Calculated properties

HfTe₂ (space group #164), -4.5% strain applied along the [11̄00] axis; PBE+D3(BJ); mean transverse strain: 0.963 %
CdCl₂ (space group #166); r2SCAN+rVV10; volume: 25 Å³/atom [observed: volume 24.94 Å³/atom (diffraction)]